{"compound": "trigonal Mg4TiSiO8", "space_group": "P3m1, No. 156", "method": "SevenNet-l3i5 (machine-learned potential)", "remark": "without LO-TO splitting", "top zone-centre optical mode [cm⁻¹]": 888}
{"compound": "CsCl-type MgEr", "method": "DFT (PBEsol)", "remark": "without LO-TO splitting", "top zone-centre optical mode [cm⁻¹]": 207}
{"compound": "rhombohedral NaCu3O2", "space_group": "R-3m, No. 166", "method": "DFT (PBE)", "remark": "without LO-TO splitting", "top zone-centre optical mode [cm⁻¹]": 612}
{"compound": "Sb2Te3", "space_group": "R-3m", "method": "PET-OMAD-S+D3(BJ) (machine-learned potential)", "remark": "without LO-TO splitting", "top zone-centre optical mode [cm⁻¹]": 163, "measured": "highest zone-centre phonon = 165 cm⁻¹ (rhombohedral, Raman spectroscopy)"}
{"compound": "orthorhombic KNbO3", "system": "+2% [100] uniaxial strain", "method": "DFT (PBE)", "remark": "without LO-TO splitting", "top zone-centre optical mode [cm⁻¹]": 582, "measured": "unstrained KNbO3 (orthorhombic perovskite, Amm2): highest zone-centre phonon = 600 cm⁻¹ (ceramic, 300 K, Raman)"}
{"compound": "cubic MnPtAs", "space_group": "F-43m, No. 216", "method": "PET-OMat-S (machine-learned potential)", "remark": "without LO-TO splitting", "top zone-centre optical mode [cm⁻¹]": 191}
{"compound": "hexagonal Zr5Bi3As", "space_group": "P6_3/mcm, No. 193", "method": "MACE-MPA-0 (machine-learned potential)", "remark": "without LO-TO splitting", "top zone-centre optical mode [cm⁻¹]": 222}
{"compound": "InAlO3", "space_group": "P63/mmc", "system": "+1% uniaxial strain along [0001]", "method": "DFT (PBEsol)", "remark": "without LO-TO splitting", "top zone-centre optical mode [cm⁻¹]": 742}
{"compound": "orthorhombic WMoSi4", "space_group": "Cmmm, No. 65", "method": "PET-OMAD-S (machine-learned potential)", "remark": "without LO-TO splitting", "top zone-centre optical mode [cm⁻¹]": 420}
{"compound": "rhombohedral ScCdInO4", "space_group": "R3m, No. 160", "system": "pressurized to 7.5 GPa", "method": "PET-OMat-S (machine-learned potential)", "remark": "without LO-TO splitting", "top zone-centre optical mode [cm⁻¹]": 604}
{"compound": "hexagonal Pt2SSe", "space_group": "P-6m2, No. 187", "system": "with the lattice vectors of Ni2SSe", "method": "DFT (PBEsol)", "remark": "without LO-TO splitting", "top zone-centre optical mode [cm⁻¹]": 310}
{"compound": "tetragonal MgNb2Se6", "space_group": "P4_2/mnm, No. 136", "method": "SevenNet-0 (machine-learned potential)", "remark": "without LO-TO splitting", "top zone-centre optical mode [cm⁻¹]": 246}
{"compound": "orthorhombic MgZnSnO4", "space_group": "Imma, No. 74", "method": "DFT (PBEsol)", "remark": "without LO-TO splitting", "top zone-centre optical mode [cm⁻¹]": 687}
{"compound": "orthorhombic Si2GeSn", "space_group": "Pmm2, No. 25", "method": "GFN1-xTB (tight binding)", "remark": "without LO-TO splitting", "top zone-centre optical mode [cm⁻¹]": 458}
{"compound": "HfSiC2", "space_group": "P63mc", "method": "PET-OMAD-S (machine-learned potential)", "remark": "without LO-TO splitting", "top zone-centre optical mode [cm⁻¹]": 830}
{"compound": "hcp La", "system": "(0001) in-plane biaxial strain of -0.8%", "method": "DFT (PBEsol)", "remark": "without LO-TO splitting", "top zone-centre optical mode [cm⁻¹]": 82}